Within r2SCAN meta-GGA, the Ga_{Si} defect in CaRuPtSi2 (No. 119) (site fraction 1/10) is found to have a density of states within about 0.4 eV of the Fermi level of 0.336 states/eV per atom.
Within HSE06 hybrid DFT, the (010) face of Ga2AlPAs2 (No. 44) (17.8 Å slab) is found to have a calculated smallest direct gap of 2.184 eV.
Within r2SCAN meta-GGA, the neutral Al_{Fe} defect (14-fold site) in Fe6Al2B (No. 189) (27-atom supercell, elemental reference states) is found to have a formation energy of 0.30 eV.
The Si_{As} defect (next to 3 Ir and 6 Zr) in ZrIrAs (No. 157) (site fraction 1/9) was studied in DFT-LDA (remark: doubtful: the average over energy may be far from the value at the Fermi level itself, and can even change the other way), where its density of states within about 0.4 eV of the Fermi level equals 0.609 states/eV per atom.
Sb substituting for Si in Hf5Si3 (P63/mcm) (1 in 12) was studied in MS1 (remark: doubtful: it includes the strain energy of another functional's geometry), where its substitution energy equals 0.59 eV.
Within DFT (PBEsol), the (110) face of Fe4Ir (No. 87) (4.6 Å slab) is found to have a density of states within about 0.2 eV of the Fermi level of 1.082 states/eV per atom, a spin polarisation near the Fermi level of -35.44 % and a largest spin moment on one atom of 2.909 μB.
Within HSE06 hybrid DFT, TaMoIr3Co3 (No. 38) (remark: doubtful: the cells may be in different spin or electronic states, so their differences needn't come from the stated change) is found to have a density of states within about 0.4 eV of the Fermi level of 0.419 states/eV per atom.
Within r2SCAN+SOC, the neutral V_{Sn} defect in La2Ga2Sn (No. 127) (supercell size: 30 atoms) is found to have a density of states within about 0.4 eV of the Fermi level of 0.640 states/eV per atom.
Within DFT (PBEsol), Ga2SSeTe (No. 9) is found to have a formation energy of -0.49 eV/atom.
Within SCAN+rVV10, the Na_{Ca} defect in ordered Ba0.5Ca0.5IrN (No. 115) (site fraction 1/4) (remark: doubtful: it includes the strain energy of another functional's geometry) is found to have a substitution energy of 2.59 eV.
Within HSE06 hybrid DFT, CaSc2Zn9 (C2/m) is found to have a calculated band gap of 0.00 eV.
Within HSE06 hybrid DFT, Fr2NaLiTe2 (P-4m2) is found to have a volume of 39.5 Å³/atom.
Within r2SCAN+D4, the neutral P_{Ag} defect in a sheet of Ag2CdP2S6 (33-atom supercell, elemental reference states) is found to have a formation energy of 2.47 eV.
The (11-20) face of ilmenite nickel titanium trioxide (10.0 Å slab) was studied in LDA+U (remark: not the ground state), where its electron affinity equals 4.65 eV.
The (001) face of Al (aluminium) (No. 213) (10.4 Å slab) was studied in mBEEF, where its work function equals 4.17 eV. In experiments on Al (fcc, Fm-3m), the work function is 4.41 eV ((001) face).
A15 V3Pd was studied in SCAN+rVV10, where its density of states within about 0.4 eV of the Fermi level equals 1.235 states/eV per atom.
Within PET-OMAD-S (machine-learned potential), LaYAl2 (No. 139) is found to have a volume of 24.3 Å³/atom.
Within r2SCAN meta-GGA, a (110) thin film of Ta2W (slab thickness ca. 9 Å, Miller indices {611} in the underlying cubic lattice, Mn substitution at the outermost W positions) is found to have a work function of 3.82 eV.
CaFe4Al8 (C2/m) was studied in r2SCAN meta-GGA, where its density of states within about 0.4 eV of the Fermi level equals 0.446 states/eV per atom, its spin polarisation near the Fermi level equals -35.71 % and its largest spin moment on one atom equals 1.993 μB. Experiment gives CaFe4Al8 (I4/mmm) an ordered moment of 0.714 μB (for Fe, 4 K, neutron powder diffraction).
V2Ru3Ir3 (No. 6) was studied in r2SCAN+SOC, where its density of states within about 0.4 eV of the Fermi level equals 0.931 states/eV per atom.
The (010) face of TiGeN2O (No. 9) (12.0 Å slab) was studied in DFT (PBEsol), where its electron affinity equals 3.33 eV.
Within DFT (PBEsol), the (100) face of AgCd2GaS4 (No. 121) (14.4 Å slab) is found to have an electron affinity of 5.14 eV.
Within PET-OMat-S (machine-learned potential), Ag8P (I4/mmm) is found to have a bulk modulus of 87 GPa.
Within optB88-vdW, V2MoIr (No. 225) is found to have a density of states within about 0.4 eV of the Fermi level of 1.234 states/eV per atom.